CdPtSi (space group Pnma)
functional: MS2
calculated energy band gap: 0.00 eV

KPb$_2$Rb$_3$Zn$_2$ (space group Pm), -1.5% biaxial strain parallel to (001)
functional: r²SCAN
calculated energy band gap: 0.49 eV

alpha-arsenic(III) telluride
functional: MVS
calculated energy band gap: 0.79 eV
measured: band gap 1.0 eV (298 K)

S$_6$Sn$_2$Ta (space group R$\bar{3}$), in the VSn$_2$S$_6$ lattice
functional: r2SCAN+rVV10+SOC
calculated energy band gap: 0.00 eV

Al$_3$NP$_2$ (space group P3m1), in the Ga$_3$NP$_2$ lattice
functional: r²SCAN
calculated energy band gap: 0.62 eV

Cl$_5$Hf$_2$O (space group I4/mmm), -2% biaxial strain parallel to (001)
functional: GGA-PBEsol
calculated energy band gap: 0.00 eV

Al$_4$InP$_4$Sb (space group R3m)
functional: HSE
calculated energy band gap: 0.90 eV

Ca2HgO2I2 (space group C2/m), on the lattice of Ca2HgO2Br2
functional: r²SCAN
calculated energy band gap: 2.75 eV

MnP-type MoAs (space group Pnma), -2% biaxial strain in the (001) plane
functional: MS1
calculated energy band gap: 0.00 eV

NiPd$_2$Si$_4$ (space group C2/m), -1.6% [100] uniaxial strain
functional: PBEsol+DMFT
calculated energy band gap: 0.00 eV

cubic Laves phase YCo2 (space group Fd-3m), +1.6% biaxial strain in the (111) plane, other dimensions held
functional: GGA-PBEsol
calculated energy band gap: 0.00 eV
measured: unstrained YCo2 (Fd-3m): band gap 0 eV (a metal, no gap)

F$_8$HfSn$_2$ (space group C2/m)
functional: evGW0@r2SCAN
calculated energy band gap: 6.74 eV

Ba4Ta2O9 (space group P63/m), +2.4% uniaxial strain along [1-100]
functional: HSE
calculated energy band gap: 5.54 eV

AlIrRh (space group Fmmm)
functional: vdW-DF
calculated energy band gap: 0.00 eV

PdSrTl (space group P$\bar{6}$2m)
functional: MS0
calculated energy band gap: 0.00 eV

LuMoN$_3$ (space group Ama2)
functional: BEEF-vdW
calculated energy band gap: 0.98 eV

HfWNbC3 (space group P3m1, trigonal)
functional: mBEEF
calculated energy band gap: 0.00 eV

lead metastannate (PbSnO$_3$) (space group C2/m)
functional: revPBE0
remark: doubtful: the k-points may have missed a band edge, or a crossing of bands
calculated energy band gap: 3.79 eV
measured: PbSnO3 (Fd-3m): band gap 2.8 eV (powder, UV-vis diffuse reflectance)

AuY$_8$ (space group P$\bar{6}$2m)
functional: HSE
calculated energy band gap: 0.00 eV

dilithium metasilicate (Li$_2$SiO$_3$) (space group Cmc2$_1$)
functional: DFT-LDA
calculated energy band gap: 5.27 eV

Se$_3$SnTh (space group P2$_1$/m)
functional: HSE
calculated energy band gap: 1.37 eV

Ag$_2$BRh$_4$Sc$_2$ (space group I4/mmm)
functional: HSE
calculated energy band gap: 0.00 eV

titanium mononitride (TiN) (space group P6$_3$/mmc), pressurized to 1.5 GPa
functional: HSE
calculated energy band gap: 0.00 eV
measured: TiN (phase not stated) at ambient pressure: band gap 0 eV (metallic, no gap)

Ge$_4$NiPd$_2$Pt (space group Pm)
functional: WC
calculated energy band gap: 0.00 eV